DFT results

optB88-vdW gives tetragonal CaPtMnSi₂ (space group I4̄m2) a magnetic moment of 0.25 μB per atom.
r2SCAN gives ErMnIr4 (space group F-43m) (on the lattice of ErMnCo4) a magnetic moment of 1.30 μB per atom.
SCAN predicts that cubic Mn₂CoSn (space group F4̄3m) (remark: doubtful: the run may have ended in a false, metastable or unconverged electronic or spin state) has a magnetic moment of 2.25 μB per atom. As measured, Mn2CoSn (F-43m) has a saturation moment per atom of 0.745 μB (polycrystal, 5 K, SQUID).
PBEsol predicts that Sc4HfTiIn6 (space group I4/mmm) (remark: doubtful: two programs disagree under PBEsol) has a magnetic moment of 0.14 μB per atom.